First-principles data

Within AM05, NbBiTe4 (Imma, no. 74) (remark: doubtful: it includes the strain energy of another functional's geometry) is found to have a formation energy of -0.2 eV per atom.
Within PBE, VNbMn2O7 (Cm, no. 8) is found to have a net magnetic moment of 0.9 μB per atom.
Within SCAN, the hexagonal sodium antimonide(0001) surface (slab thickness = 14.3 Å) (remark: doubtful: it includes the strain energy of another functional's geometry) is found to have a surface energy of 0.3 J/m².
A two-dimensional crystal of Re2HfS3Se3 was studied in PBEsol, where its mean distance to the nearest neighbour equals 2.435 Å, its height between the outermost atoms equals 3.229 Å, its lattice constant a equals 5.645 Å, its mean distance from Hf to its 6 nearest neighbours equals 2.563 Å and its mean distance from Re to its 6 nearest neighbours equals 2.442 Å.
Within PBEsol, SnGeSi6 (Cm, no. 8) is found to have a transverse speed of sound in a polycrystal of 3.930 km/s and an elastic Debye temperature of 463.9 K.
SnRbCsClI5 (Imm2, no. 44) was studied in MACE-MPA-0 (machine-learned potential), where its formation energy equals -1.2 eV per atom.
Within PBE0@PBE, SnGe2SiO8 (C2) is found to have a theoretical band gap of 5.4 eV.
Within PBEsol, a substitutional Pt impurity in hexagonal close-packed nickel (dopant: Pt, 2.78%) is found to have a lattice constant a of 2.459 Å, a lattice constant c of 4.035 Å, a mean distance from the doped site to its 12 nearest neighbours of 2.505 Å and a change in volume per atom of 1.577 %.
Within PET-OMat-S (machine-learned potential), a neutral vacant Si site (site 2 of 4) in SnSi4C5 (R3m, no. 160) (40-atom supercell, referenced to the pure elements) is found to have a formation energy of 6.7 eV.
Within PBE, a slab cut parallel to the (100) plane of tin dioxide (thickness ≈ 11 Å) is found to have an ionization potential of 7.2 eV.
AgW4 (I4/mmm, no. 139) was studied in PBEsol, where its density of states within about 0.2 eV of the Fermi level equals 0.891 states/eV per atom, its shear modulus (Hill average) equals 82.76 GPa, its Young's modulus (Hill average) equals 223.8 GPa, its elastic constant C11 equals 332.6 GPa, its elastic constant C12 equals 243.6 GPa and its elastic constant C13 equals 210.4 GPa.
Within PBE, tantalum nitride (P-6m2, no. 187) ((0001) biaxial strain, ε_∥ = -2.4%) is found to have a density of states within about 0.4 eV of the Fermi level of 0.045 states/eV per atom.
Nb substituting for Hf in Zr2TiHfO8 (I-42m, no. 121) (1 out of 5) was studied in LDA (remark: doubtful: it includes the strain energy of another functional's geometry), where its substitution energy equals 3.9 eV.
Within r2SCAN, GaAl2PAs2 (Cm) is found to have a formation energy of -0.6 eV per atom.
rocksalt bismuth monoselenide was studied in PBEsol, where its volume equals 28 Å³ per atom. When it is measured, the volume is 26.87 Å³/atom (diffraction).
Ni substituting for Pt (next to 11 Pt and 1 Ti) in Pt8Ti (I4/mmm, no. 139) (dopant: Ni, 4.17%) was studied in PBEsol, where its lattice constant a equals 8.274 Å, its lattice constant c equals 3.876 Å, its mean distance from the doped site to its 12 nearest neighbours equals 2.738 Å and its change in volume per atom equals -0.945 %.
Within HSE06@PBE, the (001) surface of BaSeS3 (P21/m) (13.6 Å film) is found to have a theoretical smallest direct gap of 1.998 eV.
Neutral O at an interstitial site in NbSiC2 (R3m, no. 160) (28-atom supercell, referenced to the pure elements) was studied in PBEsol, where its formation energy equals -1.3 eV.
the WC-type niobium nitride(11-20) surface (slab thickness = 5.9 Å) was studied in PBEsol, where its mean distance to the nearest neighbour equals 2.103 Å, its distance between the film's outermost nuclei equals 4.196 Å and its shortest distance between two atoms equals 2.044 Å.
The (100) surface of ThGe2 (Cmmm) (6.0 Å film) was studied in r2SCAN, where its work function equals 4.0 eV.
Within PBE, Sn substituting for Sb in B2SbAs (P-4m2, no. 115) (1 out of 8) is found to have a lattice constant a of 3.562 Å, a lattice constant c of 5.079 Å, a mean distance from the doped site to its 4 nearest neighbours of 2.257 Å and a change in volume per atom of -0.128 %.
Within PBE, the (10-10) surface of CuAl3 (P-3m1) (7.2 Å film) is found to have a theoretical band gap of 0.0 eV.
Within r2SCAN, AlGaNAs (Pmm2, no. 25) (remark: doubtful: the average over energy may be far from the value at the Fermi level itself, and can even change the other way) is found to have a density of states within about 0.4 eV of the Fermi level of 0.081 states/eV per atom.
The (11-20) surface of GeSiCSn (P3m1) (3.7 Å film) was studied in PBE, where its surface energy equals 0.7 J/m².